Computed values

Crystal	Symmetry	System	Method	Remark	V/N [Å³ per atom]	observed
Ir3Sn2S2	R-3m	-	SevenNet-l3i5 (machine-learned potential)	-	18.5	-
B1 BaS	-	-	PBE	-	33.2	volume 32.58 Å³/atom (diffraction)
B2 RuZr	-	-	MS2	-	17.1	volume 17.16 Å³/atom (diffraction)
T2-Al2MgC2	-	at 8 gigapascals	PBEsol	-	10.8	Al2MgC2 (P-3m1) at ambient pressure: volume 11.49 Å³/atom (298 K, diffraction)
In3AlP4	P-4m2	-	PBEsol	-	24.0	-
PbZnS2	P63mc	-	PBEsol	-	25.5	-
Pd2InSb	P-6m2	-	PBEsol	-	19.8	-
zinc-blende CdS	F-43m	(111) in-plane biaxial strain of -2.25%	PET-MAD-S 1.6 (machine-learned potential)	-	24.8	unstrained CdS (F-43m): volume 24.81 Å³/atom (diffraction)
spinel Ga2ZnO4	Fd-3m	-	PBEsol	-	10.4	-
rock-salt PbSe	Fm-3m	-	WC	-	28.3	volume 28.67 Å³/atom (298 K, diffraction)
C	Fd-3m	-1.6% biaxial strain in the (001) plane	PBE	-	5.6	unstrained C (Fd-3m): volume 5.67 Å³/atom (313 K, diffraction)
antifluorite Li2Te	-	at 4.5 gigapascals	PBEsol	-	19.6	Li2Te (Fm-3m) at ambient pressure: volume 22.93 Å³/atom (diffraction)
PbHCl	P4/nmm	-	PBEsol	-	18.5	-
tetragonal PtS	-	-	GFN1-xTB (tight binding)	doubtful: it relaxed to a cell whose proportions differ from the given one's by over 8%	18.6	volume 18.36 Å³/atom (diffraction)
Ti2InC	P63/mmc	-	PET-OMat-S (machine-learned potential)	-	15.2	-
NbTaHfN3	I4mm	-	PBEsol	-	10.8	-
Al3Ag	I4/mmm	-	EAM (force field)	-	16.7	-
B1 TiC	-	(001) in-plane biaxial strain of -0.8%	r2SCAN	-	10.0	unstrained TiC (Fm-3m): volume 10.13 Å³/atom (diffraction)
hcp Ru	P63/mmc	at 4.5 GPa	EAM (force field)	-	13.5	Ru (P63/mmc) at ambient pressure: volume 13.57 Å³/atom (diffraction)
Al3P2As	P3m1	-	PBE	-	21.9	-
Mo3Ag	Pm-3m	-	LDA	-	15.0	-
scheelite-type WPbO4	-	-	LDA	-	14.2	volume 14.91 Å³/atom (diffraction)
antifluorite Na2S	Fm-3m	-1% biaxial strain in the (001) plane	rVV10	-	22.7	unstrained Na2S (Fm-3m): volume 23.39 Å³/atom (diffraction)
chalcopyrite InAgTe2	-	-	LDA	-	31.6	volume 33.02 Å³/atom (diffraction)
chalcopyrite-type LiPN2	-	at 10 gigapascals	PET-OMat-S (machine-learned potential)	-	8.9	LiPN2 (I-42d) at ambient pressure: volume 9.31 Å³/atom (diffraction)
HgNa2O2	I4/mmm	-	PBE+D3	-	15.7	volume 15.58 Å³/atom (diffraction)
ordered Zr0.75Hf0.25N	Cmmm	-	PET-OMat-S (machine-learned potential)	-	12.0	-
NiAs-type NiTe	-	-	PET-OMat-S (machine-learned potential)	-	18.4	volume 18.45 Å³/atom (diffraction)
MgGeAs2	P3m1	-	PET-MAD-S 1.6 (machine-learned potential)	-	25.3	-
ordered AlP0.5As0.5	R3m	-	PBEsol	-	21.7	-
AlIn2N3	P-3m1	-	PBE	-	11.4	-
D022 Al3Ta	I4/mmm	-	r2SCAN	-	15.6	volume 15.75 Å³/atom (293 K, diffraction)